Calculated properties

1. MgNbFe₂ (Fm-3m): mBEEF net spin moment 0.15 μ_B/atom
2. TiCo₂Pt (P4/mmm): r²SCAN (remark: doubtful) net spin moment 0.45 μ_B/atom
3. FeCo₃Al₂ (P4/mmm): r²SCAN net spin moment 0.86 μ_B/atom
4. U₂AsPS₂ (P4/nmm), SL with (m, n) = (1, 1): OFR2 net spin moment 0.74 μ_B/atom
5. Pd₂Pt₂CoNi (P4mm), SL with (m, n) = (1, 1): LDA net spin moment 0.65 μ_B/atom
6. LaPrS2Cl2 (P4mm), 1 + 1 superlattice: r²SCAN (remark: doubtful: the cell isn't fully relaxed) net spin moment 0.33 μ_B/atom
7. Fe3N (P6322): mBEEF net spin moment 1.71 μ_B/atom [measured: saturation moment per atom = 1.5 μB (spontaneous magnetisation)]
8. Ca2Mn2SbAsH2 (P4mm), 1 + 1 superlattice: SCAN+rVV10 (remark: not the ground state; doubtful: the cells may be in different spin or electronic states, so their differences needn't come from the stated change) net spin moment 0.61 μ_B/atom
9. FeNi5 (Cmmm): GGA-PBEsol net spin moment 0.96 μ_B/atom
10. NbRuCoAl (F-43m): HSE06 net spin moment 0.25 μ_B/atom
11. CrFeIrPt (Pmm2), 1 + 1 superlattice: GGA-PBEsol (remark: not the ground state; doubtful) net spin moment 0.36 μ_B/atom
12. CrTi₂HfC₂N₂ (Cm), SL with (m, n) = (2, 2): HSE06 net spin moment 0.28 μ_B/atom
13. Ni₃Cd (P6₃/mmc): GGA-PBEsol net spin moment 0.27 μ_B/atom
14. ordered MnCo₂Si₀.₅Ge₀.₅ (P4/mmm), SL with (m, n) = (1, 1): GGA-PBEsol net spin moment 1.25 μ_B/atom
15. Sc₂MnFeCoAl (P2₁/m), SL with (m, n) = (1, 1): r²SCAN net spin moment 0.69 μ_B/atom
16. FeCo2Zn (Fm-3m): LDA net spin moment 1.15 μ_B/atom